DFT results

austenite (iron) was studied in PBE (remark: not the ground state), where its volume per atom equals 10.6 A^3/atom. As measured, Fe (Fm-3m) has a volume of 11.58 Å³/atom (diffraction). Au2CuSn (space group Pmm2) was studied in MACE-MPA-0 (machine-learned potential), where its bulk modulus K equals 83 GPa. Within r2SCAN, LiZnAuSn (space group F-43m) is found to have a volume per atom of 17.4 A^3/atom. GeSc2Se2Te2 (space group No. 5) (ordered C2 structure) was studied in PBEsol, where its formation enthalpy equals -0.98 eV atom⁻¹.